Computed values

When La₃ZnIn₃ [C2/m] is calculated with r²SCAN, the electron occupation of the 5s subshell per indium atom is 1.2, the indium 5s band centre (filled states only, Fermi level at zero) is -5.37 eV, the electron occupation of the 5p subshell per indium atom is 2.4 and the indium 5p band centre (filled states only, Fermi level at zero) is -1.52 eV.

When Tl2PbHgBr4 [C2/m] is calculated with r2SCAN+rVV10, the energy separation between the two highest valence bands is 0.87 eV.

When CaPbCdO2Cl2 [Cm] is calculated with r2SCAN shifted to the HSE06 gap, the threshold energy for direct absorption of 1 per micrometer is 4.14 eV, the computed absorption edge offset above Eg is 0.09 eV, the threshold energy for direct absorption of 10 per micrometer is 4.76 eV, the direct absorption coefficient at 589 nm is 0.00 per μm and the theoretical maximum power conversion efficiency of a 0.5 μm thick solar cell from direct absorption is 0.0 %.

We ran r2SCAN+rVV10 on La2USe5 [Pnma] and found that its electron occupation of the 4p subshell per selenium atom is 4.5 and its Se 4p-band center vs. VBM (occupied states) is -2.76 eV.

When SRO [P6₃/mmc] is calculated with r²SCAN, the electric field gradient Vzz at Ru is 7.57 ×10²¹ V/m², the asymmetry parameter η of the Ru EFG tensor is 0.00, the magnitude of the Ru quadrupole coupling constant is 84.2 MHz and the highest nuclear quadrupole resonance frequency of ruthenium is 25.3 MHz.

When Pd₂PtGa [P4/mmm] is calculated with r²SCAN, the mean Bader charge on palladium atoms is -0.14 e, the mean Bader charge on platinum atoms is -0.53 e and the mean Bader charge on gallium atoms is 0.81 e.

When Ba₂FePtO₆ [Fm-3m] is calculated with r2SCAN+U, the shear modulus μ is 84.4 GPa, the elastic modulus (E) is 216 GPa, the Poisson's ratio is 0.28, the density is 7.91 g/cm³, the hydrostatic bulk modulus is 163 GPa and the elastic anisotropy (universal index) is 0.13.

When Tb6CoTe2 [Pmc21] is calculated with r2SCAN+rVV10, the electron occupation of the 5p subshell per tellurium atom is 4.3 and the tellurium 5p band centre (filled states only, Fermi level at zero) is -4.36 eV.

When CuNbO₃ [Pnma] is calculated with HSE, the computed direct band gap is 1.47 eV and the computed SOC-corrected band gap is 1.40 eV. In the lab, CuNbO3 (C2/m) shows a smallest direct gap of 2.09 eV (powder, diffuse reflectance) and a band gap of 1.89 eV (powder, diffuse reflectance).

When NaYRuH₆ [F-43m] is calculated with r²SCAN, the ratio of bulk to shear moduli (K/G) is 1.47, the speed of sound (longitudinal) is 5.65 km s⁻¹, the transverse sound velocity is 3.38 km s⁻¹, the average speed of sound is 3.74 km s⁻¹, the ΘD is 526 K and the κ_min is 1.5 W/m·K.

When Sr₂Ag₄GaSn₃ [P-4m2] is calculated with r²SCAN, the mean Bader charge on strontium atoms is 1.42 e, the mean Bader charge on silver atoms is -0.56 e, the mean Bader charge on gallium atoms is -0.03 e and the mean Bader charge on tin atoms is -0.19 e.

When Mg₃PtAu [Fmmm] is calculated with r²SCAN (remark: elastically unstable), the elastic constant C44 is 29.0 GPa, the elastic constant C55 is -28.2 GPa and the elastic constant C66 is 7.4 GPa.